DFT results

PBE+D3(BJ) gives Mo1 S4 W1 (No. 160) (under uniaxial strain of -1.5% in the [1-100] direction) a cell parameter a of 3.122 Å, a lattice constant c of 36.18 Å, a D_calc of 6.596 g cm⁻³, an average nearest-neighbor distance ⟨d_NN⟩ of 2.391 Å, a minimum distance from Mo to its nearest neighbors of 2.387 Å and a first-shell Mo bond distance (max.) of 2.400 Å. PET-OMat-S (machine-learned potential) predicts that K2 Nb1 O6 Ta1 (No. 225) ((001)-plane biaxial strain: -0.8%) has a strain energy per atom of 2.335 meV atom⁻¹ and an average of the two in-plane principal stresses (tension taken as positive) of -3.609 GPa. DFT (PBEsol) predicts that La1 O3 Y1 (No. 12) ((001)-plane biaxial strain: -2%) has an average volume per atom of 14.3 Å³/atom. DFT (r2SCAN) gives Ag1 Fe1 O2 Rb1 (No. 66) a largest on-site spin moment of 3.800 Bohr magnetons. optB88-vdW predicts that As1 Ga6 P5 (No. 8) has a calculated smallest direct gap of 1.125 eV. DFT (PBEsol) predicts that high quartz (SiO2) ((0001)-plane biaxial strain: -0.8%) has a calculated electronic band gap of 5.53 eV. Experimentally, unstrained SiO2 (phase not stated) has a band gap of 9.0 eV (300 K). DFT (PBEsol) predicts that Sn3STe2 (P-3m1) (-1% uniaxial strain along [0001]) has a strain averaged over the two transverse directions of 0.336 %. DFT (PBE) gives Al1 Ga1 In1 Sb3 (No. 156) an average volume per atom of 32.2 Å³/atom. DFT (r2SCAN) predicts that Al2 As1 P1 (No. 156) ((11-20)-plane biaxial strain: -4.5%) has a static dielectric constant κ of 9.9. MS2 gives TiSiN2O (Cc) (at 8 GPa) a calculated electronic band gap of 3.04 eV. DFT (PBE) predicts that Al2 Hf1 O6 Sr1 (No. 155) (remark: without LO-TO splitting) has an ω_max(Γ) of 762 cm⁻¹. DFT (PBE) predicts that O6 Pb2 Ti1 Zr1 (No. 99) has an average volume per atom of 14.3 Å³/atom. rev-vdW-DF2 predicts that Bi2 Ge1 Sb2 Te7 (No. 164) has an average volume per atom of 32.5 Å³/atom. PET-OMAD-S (machine-learned potential) predicts that Al10 Nb1 Ta1 (No. 148) has an average volume per atom of 15.9 Å³/atom. Stillinger-Weber (force field) predicts that Cd1 Hg1 S1 Se1 (No. 160) ((0001)-plane biaxial strain: -1%) (remark: without LO-TO splitting) has an ω_max(Γ) of 348 cm⁻¹. r2SCAN+D3(BJ) predicts that Nb1 Re1 S8 W2 (No. 25) has an E_f of -0.93 eV atom⁻¹. DFT (PBEsol) gives Ag5As (R32) (+0.8% biaxial strain in the (0001) plane) an average volume per atom of 17.1 Å³/atom. MS2 gives Ga1 Li1 Mg6 O8 (No. 123) (under uniaxial strain of +2% in the [110] direction) a directionally averaged hole effective mass (harmonic mean) of 1.446 m_e. DFT (PBEsol) predicts that Ge1 O4 Zr1 (No. 166) has an E_f of -2.45 eV atom⁻¹. hybrid DFT (HSE06) gives wurtzite GaSb a calculated electronic band gap of 0.45 eV. In the lab, GaSb (P63mc) shows a band gap of 0.84 eV (nanostructure, monochromated valence EELS onset). DFT (PBEsol) predicts that NiCuAl2 (P4/mmm) (+1.5% biaxial strain in the (001) plane) has an average volume per atom of 12.4 Å³/atom. PET-OMat-S (machine-learned potential) predicts that Al2 C1 N1 Ti4 (No. 164) (at 7.5 GPa) has an average volume per atom of 13.0 Å³/atom. DFT (PBEsol) predicts that Al1 Cd1 Cu1 Ni1 (No. 216) (at the lattice parameters of NiPtCuAl) has a N(E) within ~0.2 eV of E_F of 0.357 states/eV per atom, an average v_F of 8.898 10⁵ m/s and a largest on-site spin moment of 0.000 Bohr magnetons. DFT (PBEsol) predicts that O4 Pb1 Se1 (No. 15) has a directionally averaged hole effective mass (harmonic mean) of 0.621 m_e.